CrFeAs (P-62m): calculated and measured properties

### Plasma energy
| source | value | notes |
|---|---|---|
| DFT (r2SCAN) | 1.96 eV | calculated |
| lab | 0.879 eV | along c, 6 K, reflectance |
| lab | 1.46 eV | in the basal plane, 6 K, reflectance |

### Band gap
| source | value | notes |
|---|---|---|
| DFT-PBE | 0.00 eV | calculated |
| DFT (r2SCAN) | 0.00 eV | calculated |
| lab | 0 eV | metallic, no gap |